When Sr₄OSe₃ [Pmmm] is calculated with r2SCAN+D3(BJ), the E_f is -2.4 eV per atom.

We ran PET-OMAD-S (machine-learned potential) on MgCdHg₂S₄ [I4̄2m] and found that its V/N is 24 Å³/atom.

We ran r2SCAN+rVV10 on La₂Fe₂Al₂C [C2/m] and found that its V/N is 19 Å³/atom.

When MgHgZn₂S₄ [R3m] ((0001) in-plane biaxial strain of +2.4%) is calculated with hybrid DFT (HSE06), the calculated E_gap is 1.9 eV.

We ran PET-OMAD-S (machine-learned potential) on RhPt₃ [Pmmm] and found that its compression modulus is 272 GPa.

We ran r2SCAN+D3(BJ) on Mg₂GeSi [Amm2] (remark: doubtful: it includes the strain energy of another functional's geometry) and found that its E_f is -0.1 eV per atom.

When In₄Se₂S [R3̄m] (at 1.5 gigapascals) is calculated with rVV10, the V/N is 26 Å³/atom.

When MgAsSe₃ [R3̄] is calculated with rVV10, the compression modulus is 29 GPa.

We ran LDA+U on Ba₄CuAuO₄Cl₂ [C2/m] and found that its V/N is 24 Å³/atom.

We ran DFT (LDA) on Zr₃RhIn₃Ge₂ [P6̄2m] and found that its DOS within ~0.2 eV of EF is 0.853 states/eV per atom.

We ran GFN1-xTB (tight binding) on WMoS₄ [P6̄m2] (remark: doubtful: it relaxed to a cell whose proportions differ from the given one's by over 8%) and found that its V/N is 17 Å³/atom.

When BaLaCoSe₄ [I4mm] is calculated with DFT (PBEsol), the elastic stiffness constant C33 is 78.83 GPa, the elastic stiffness constant C44 is 17.95 GPa, the νH is 0.332, the longitudinal wave velocity of the polycrystalline aggregate is 3.631 km/s, the aggregate shear-wave velocity VS is 1.819 km/s and the Debye temperature derived from elastic moduli is 209.1 K.

We ran r2SCAN+SOC on Ga2AlAsBi2 [P3m1] and found that its calculated E_gap is 0.0 eV.

When CdLaY [Cmcm] is calculated with HSE03+SOC, the DOS within ~0.2 eV of EF is 0.760 states/eV per atom.

When VFe₂Rh [I4/mmm] is calculated with DFT (PBEsol) (remark: doubtful), the calculated E_gap is 0.0 eV.

When TaAlCo₄ [F4̄3m] (in the unit cell of TaNiCo₄) is calculated with r2SCAN+rVV10, the DOS within ~0.2 eV of EF is 1.179 states/eV per atom.

When VPd₃ [R3̄m] is calculated with DFT (r2SCAN), the calculated E_gap is 0.0 eV.

We ran hybrid DFT (HSE06) on ZrNbCN [P21/m] and found that its E_f is -1.2 eV per atom.

We ran SevenNet-0 (machine-learned potential) on La₄Al₂O [I4/mmm] and found that its VRH shear modulus G is 12.51 GPa, its Hill-averaged Young's modulus is 34.95 GPa, its elastic stiffness constant C11 is 111.2 GPa, its elastic stiffness constant C12 is 55.21 GPa, its elastic stiffness constant C13 is 35.89 GPa and its elastic stiffness constant C33 is 63.65 GPa.

We ran hybrid DFT (HSE06) on Hg₂Cd₄S₃Se₃ [P3m1] and found that its V/N is 27 Å³/atom.

As measured, unstrained TaFeSb (F-43m) has a band gap of 0.53 eV (room-temperature FTIR reflectance). We ran hybrid DFT (HSE06) on half-Heusler TaFeSb [F-43m] (+2.4% biaxial strain in the (111) plane) and found that its calculated E_gap is 1.5 eV.

When ScPtPdIn [Imm2] is calculated with hybrid DFT (HSE06), the calculated E_gap is 0.0 eV.

We ran PET-OMat-S+D3(BJ) (machine-learned potential) on In₂GaAlSb₃As [P1] and found that its compression modulus is 50 GPa.

We ran DFT (r2SCAN) on Ti3AlB4 [Pmmm] and found that its electron-phonon mass enhancement parameter λ is 0.306 and its conduction-electron mean free path at room temperature is 7.835 nm.